* tetragonal intermetallic Hf2RhAu3 (P4mm), +1% uniaxial strain along [110], other dimensions held: LAK density of states within about 0.2 eV of the Fermi level 0.409 states/eV per atom
* cubic intermetallic OsPdBi (F-43m): PET-OMat-S (machine-learned potential) longitudinal speed of sound in a polycrystal 3.581 km/s, transverse speed of sound in a polycrystal 1.528 km/s, elastic Debye temperature 187.2 K
* orthorhombic Mg2SrBaSiGe (Imm2): optB86b-vdW density of states within about 0.4 eV of the Fermi level 0.156 states/eV per atom
* rhombohedral platinum (R-3m): r2SCAN meta-GGA density 21.09 g/cm³, mean distance to the nearest neighbour 2.751 Å, lattice constant a 2.751 Å, lattice constant c 21.09 Å, mean distance from the Pt site to its 12 nearest neighbours 2.791 Å [experimental value: Pt (native platinum, Fm-3m): density = 21.45 g/cm³]
* trigonal Ge3P4 (P31c): PET-MAD-S 1.6 (machine-learned potential) formation energy 0.16 eV/atom
* NaBiF6 (P312): r2SCAN meta-GGA formation energy -2.34 eV/atom
* B19 IrW (Pmma), -2.25% biaxial strain in the (010) plane, other dimensions held: r2SCAN meta-GGA mean distance to the nearest neighbour 2.675 Å, shortest distance from Ir to its first shell of neighbours 2.675 Å, longest distance from Ir to its first shell of neighbours 2.766 Å
* cubic La3InS (lanthanum indium sulfide) (Pm-3m): PET-OMat-S (machine-learned potential) shear modulus (Hill average) 25.18 GPa, Young's modulus (Hill average) 64.73 GPa, elastic constant C11 125.0 GPa, elastic constant C12 12.89 GPa, elastic constant C44 13.74 GPa, Poisson's ratio (Hill average) 0.285
* In5Al3P8 (R3m): r2SCAN meta-GGA (remark: without LO-TO splitting) highest zone-center phonon 463 cm-1
* tetragonal Cs2NaLiSe2 (cesium sodium lithium selenide) (P-4m2): DFT-LDA calculated smallest direct gap 2.393 eV
* orthorhombic Zn4MgS3Te2 (Imm2): PET-OMat-S+D3(BJ) (machine-learned potential) shear modulus (Hill average) 22.58 GPa, Young's modulus (Hill average) 60.05 GPa, Poisson's ratio (Hill average) 0.330, longitudinal speed of sound in a polycrystal 4.436 km/s, transverse speed of sound in a polycrystal 2.234 km/s, elastic Debye temperature 260.8 K
* CrB-type niobium monoboride: DFT (PBEsol) volume 11.2 Å³/atom [experimental value: volume = 11.39 Å³/atom (diffraction)]
* ZnTl2Se4 (P-42m): DFT (PBEsol) shear modulus (Hill average) 16.32 GPa, Young's modulus (Hill average) 42.12 GPa, elastic constant C11 46.36 GPa, elastic constant C12 25.46 GPa, elastic constant C13 28.04 GPa, elastic constant C33 46.47 GPa
* cubic intermetallic TiV2Mo (Fm-3m): WC volume 14.4 Å³/atom
* rhombohedral PdAlO2 (palladium aluminum oxide) (R-3m): DFT (PBEsol) volume 10.3 Å³/atom
* monoclinic YIn2Sc3O6 (yttrium indium scandium oxide) (C2/m): r2SCAN meta-GGA mean distance from Y to its 6 nearest neighbours 2.296 Å, mean distance from In to its 6 nearest neighbours 2.214 Å
* monoclinic Ag3C3N3TeS2 (Cm): PET-MAD-S 1.6 (machine-learned potential) shear modulus (Hill average) 4.49 GPa, Young's modulus (Hill average) 12.66 GPa, highest zone-centre vibration of the computed cell 2175 cm⁻¹, energy of mixing from AgCNS and AgCNTe in the R3m structure 3.604 meV/atom, Poisson's ratio (Hill average) 0.411, longitudinal speed of sound in a polycrystal 3.001 km/s
* cubic NbRhGe (niobium rhodium germanide) (F-43m): DFT (PBEsol) lowest optical phonon at the zone centre (negative if imaginary) 204.1 cm⁻¹, birefringence (extraordinary less ordinary index) 0.000
* rhombohedral Al7P4Sb3 (R3m): r2SCAN meta-GGA electron effective mass 0.37 m_e
* orthorhombic Ti2MoAlN2 (titanium molybdenum aluminum nitride) (Imm2), at 4 GPa: HSE06 hybrid DFT calculated band gap 0.00 eV
* Pt3S2Se4 (P3m1): rVV10 bulk modulus 53 GPa
* rhombohedral Cs4LiI5 (cesium lithium iodide) (R-3m): r2SCAN meta-GGA formation energy -1.76 eV/atom
* hexagonal HfWN2 (hafnium tungsten nitride) (P-6m2): r2SCAN meta-GGA density 12.91 g/cm³, mean distance to the nearest neighbour 2.096 Å, lattice constant a 3.631 Å, lattice constant c 4.398 Å, mean distance from the Hf site to its 5 nearest neighbours 2.137 Å
* Al3Rh3NiPd2Zn3 (Imm2): HSE06 hybrid DFT density of states within about 0.4 eV of the Fermi level 0.300 states/eV per atom